V2Mo3O14 (P21/m), Cu interstitial / r²SCAN / partial atomic volume of a single added Cu atom: -8.9 Å³ / Cu-induced change in net cell magnetic moment (one atom added): 1.01 μB
CaZrTeO6 (P312) / a hybrid's calculation of manganese's light (HSE06 ΔSCF on r2SCAN+U's structure, scaled to measurement) / Mn²⁺ photoluminescence (PL) energy: 2.48 eV
B4ON3F (Pnma) / r2SCAN+rVV10 / ρ: 2.39 g/cm³ / formation energy with respect to competing phases: 30 meV/atom / energy of cohesion: 6.66 eV/atom
Ti20Ga7Sn8 (Pmma) / r²SCAN / atomic volume: 17.6 Å³/atom